Computed values

At the DFT (LDA) level, the (001) surface of BiInSe3 in Pnma (13.5 Å film) (remark: doubtful: it includes the strain energy of another functional's geometry) shows an E_surf of 0.16 J/m2.
According to hybrid DFT (HSE06), the (101̄1) face of Cu₆Zn in #148 (8.5 Å film) (remark: doubtful: it includes the strain energy of another functional's geometry) has an E_surf of 1.58 J/m2.
At the DFT (PBEsol) level, the (101̄0) face of TaMoN₂ in #164 (12.4 Å film) shows an avg. NN distance r_NN of 2.136 Å, an extent of the slab's atomic coordinates along the surface normal of 11.19 Å and a minimum nearest-neighbour distance of 2.081 Å.
At the hybrid DFT (HSE06) level, ZrSi₂O₆ in #15 shows an a of 9.917 Å, a cell parameter along the b axis of 9.189 Å, a c of 5.384 Å, a density ρ of 3.487 g/cm^3, an avg. NN distance r_NN of 1.660 Å and a cell angle beta (conventional cell) of 109.1 deg.
At the PET-OMat-S+D3(BJ) (machine-learned potential) level, In₂S₃ in #9 shows an average volume per atom of 25.2 Å³/atom. Measurements on In2S3 (R-3c) find a volume of 21.83 Å³/atom (diffraction).
At the PET-OMat-S (machine-learned potential) level, Y₅Au₄Al in #123 shows a softest optical mode frequency at q = 0 (negative if unstable) of 31.41 cm-1.
At the r2SCAN+D3(BJ)-ATM level, Mo₆C₂AsP in #38 shows an electronic DOS in a window of about ±0.4 eV centered on the Fermi energy of 0.668 states/eV per atom.
According to optB86b-vdW, SrNi2Si2N in I4/mmm has an electronic DOS in a window of about ±0.4 eV centered on the Fermi energy of 0.354 states/eV per atom.
According to PBEsol+DMFT, the (101) face of Pt₂Ni₃ in #139 (5.3 Å film) has a largest long-lived d-shell local moment in the paramagnetic state of 0.804 μB, a largest instantaneous d-shell magnetic moment of 1.066 μB and a quasiparticle mass renormalization of 3.681.
At the r2SCAN+rVV10 level, the Ni_Pt⁰ defect in PtNi₃ in #65 (32-atom cell, Ni-rich) (remark: doubtful: it includes the strain energy of another functional's geometry) shows an energy of formation of 0.18 eV.
At the hybrid DFT (HSE06) level, the (100) face of ordered Hg₀.₆Zn₀.₄Te in #5 (15.0 Å film) shows an electron affinity (EA) of 4.17 eV.
According to PET-OMat-S (machine-learned potential), NbW₄AlN₆ in #156 has an E_f of -0.41 eV/atom.
At the DFT (r2SCAN) level, the P_Ge defect in Zr₃GeO₈ in #121 (1 in 4) shows an a of 5.013 Å, a c of 10.51 Å, a mean dopant-site bond length (CN = 4) of 1.560 Å and a volume change per atom of 0.028 %.
According to DFT (LDA), the (100) surface of Si2C in I-4m2 (9.7 Å film) (remark: doubtful: the k-mesh, or the interpolation on it, may be too coarse) has a vacuum work function of 4.70 eV.
At the DFT (PBEsol) level, the (100) surface of Nb2PdSi2 in P4/mbm (15.9 Å film) shows an E_surf of 2.63 J/m2.
At the DFT (r2SCAN) level, a neutral H interstitial in CaIn2SnO6 in R3 (30-atom cell, from the pure elements) shows an energy of formation of 1.21 eV.
According to r2SCAN+SOC, Pt₂Cu in #63 (remark: doubtful: it includes the strain energy of another functional's geometry) has an E_f of -0.11 eV/atom.
At the HISS level, the (110) face of ordered Cs₀.₅Rb₀.₅BrF in #107 (11.8 Å film) shows an ionization potential (IP) of 7.15 eV.
According to DFT (r2SCAN), the (110) face of Ir₃InAl₂ in #123 (6.3 Å film) has an electronic DOS in a window of about ±0.2 eV centered on the Fermi energy of 0.643 states/eV per atom.
According to DFT (r2SCAN), a (110) slab of Zr₃Se (about 8 Å thick, with Ti for the outermost Zr) (remark: doubtful) has a vacuum work function of 3.30 eV.
According to DFT (r2SCAN), the (100) face of Ir₈Ni in #139 (8.1 Å film) has an electronic DOS in a window of about ±0.2 eV centered on the Fermi energy of 1.201 states/eV per atom.
At the DFT (PBEsol) level, the Co_Mn defect in Hf₃Mn₂Ir in #123 (1 in 8) shows an electronic DOS in a window of about ±0.4 eV centered on the Fermi energy of 0.756 states/eV per atom, a net spin magnetisation per cell of 0.000 μB and a largest on-site spin moment of 0.000 μB.
According to r2SCAN+SOC, InAl3AsSb3 in Cm (remark: doubtful: it includes the strain energy of another functional's geometry) has an E_f of -0.31 eV/atom.
At the hybrid DFT (HSE06) level, TaWSe₂Te₂ in #156 shows an electronic DOS in a window of about ±0.4 eV centered on the Fermi energy of 0.331 states/eV per atom.
At the r2SCAN+D3(BJ) level, the (112̄0) face of Cu₃Al₄ in #166 (5.6 Å film) shows an electronic DOS in a window of about ±0.2 eV centered on the Fermi energy of 0.378 states/eV per atom.
At the SevenNet-l3i5 (machine-learned potential) level, SrScAu₂Zn₂ in #12 shows a bulk modulus B_0 of 57 GPa.
According to DFT (r2SCAN), Mn₄InCo₇Si₄ in #71 (close pair) has an electronic DOS in a window of about ±0.4 eV centered on the Fermi energy of 0.258 states/eV per atom, a spin polarisation of the electronic states near the Fermi level of 45.97 %, a net spin magnetisation per cell of 44.3 μB and a largest on-site spin moment of 3.434 μB.
According to DFT (r2SCAN), Pt substituting for Pd (site 1 of 7) in Mo3Pd13 in Amm2 (1 in 26) has an a of 7.664 Å, a cell parameter along the b axis of 7.911 Å, a c of 7.880 Å, a mean dopant-site bond length (CN = 12) of 2.766 Å and a volume change per atom of 0.096 %.
According to DFT (r2SCAN), the Ti_Sn defect in Sr₂SnO₄ in #64 (1 in 4) has a substitutional energy of -4.82 eV.
According to HSE12, the (010) face of BaMgF₄ in #36 (7.3 Å film) has a calculated electronic band gap of 9.13 eV. As measured, bulk BaMgF4 (Cmc21) has an optical gap of 9.5 eV (absorption onset from transmission and excitation spectra).
At the DFT (LDA) level, a neutral Ni vacancy in LiNiH3 in Pm-3m (40-atom cell) shows an electronic DOS in a window of about ±0.4 eV centered on the Fermi energy of 0.132 states/eV per atom.
At the DFT (LDA) level, the (110) face of IrSnSe in #14 (8.6 Å film) (remark: doubtful: it includes the strain energy of another functional's geometry) shows an E_surf of 1.66 J/m2.